Nb1 O3 Rb1 (Pm-3m, No. 221) | GW (G0W0@PBE) | calculated minimum vertical band gap: 2.666 eV
Ge1 Se2 Sn1 (Pmc2_1, No. 26), -4.5% uniaxial strain along [100], other dimensions held | HSE06@PBE | calculated minimum vertical band gap: 1.300 eV
LiPb2O6I (Fm-3m) | HSE06@PBE | calculated minimum vertical band gap: 3.912 eV
monoclinic HfO2 (P2_1/c, No. 14) | r²SCAN+D3(BJ)-ATM | calculated minimum vertical band gap: 4.674 eV; vs expt.: smallest direct gap = 5.61 eV (monoclinic, powder, 300 K, diffuse reflectance)
Si1 Sn1 (P6_3mc, No. 186) | DFT (LDA) (remark: doubtful: the gap is so narrow that the bands may be crossed or inverted) | calculated minimum vertical band gap: 0.059 eV
Cd2 Se3 Zn1 (I-4m2, No. 119), -2% biaxial strain in the (001) plane | PBE0@PBE | calculated minimum vertical band gap: 2.145 eV; vs expt.: unstrained Cd2 Se3 Zn1 (alloy, P63mc): band gap = 1.99 eV (295 K, photoluminescence)
Cd4Hg2SeS5 (P3m1), +1.5% biaxial strain in the (11-20) plane | HSEsol | calculated minimum vertical band gap: 0.962 eV
Al1 As1 | DFT (PBEsol) | calculated minimum vertical band gap: 1.896 eV; vs expt.: smallest direct gap = 2.95 eV (cubic)
Mo1 S2 Se2 W1 (P3m1, No. 156) | PBE+D3(BJ) | calculated minimum vertical band gap: 1.452 eV; vs expt.: Mo1 S2 Se2 W1 (alloy, P63/mmc): optical gap = 1.74 eV (nanostructure, UV-Vis absorbance)
calcite-type AlBO3 | GW (G0W0@PBE) | calculated minimum vertical band gap: 8.722 eV
Cd1 O1 Se1 Zn1 (I2_12_12_1, No. 24) | hybrid DFT (HSE06) (remark: doubtful: the step to a band edge, which was taken from another method's bands, may not hold here) | calculated minimum vertical band gap: 1.260 eV
W2SSeTe2 (P3m1), at 1 GPa | HSE06@PBE | calculated minimum vertical band gap: 1.535 eV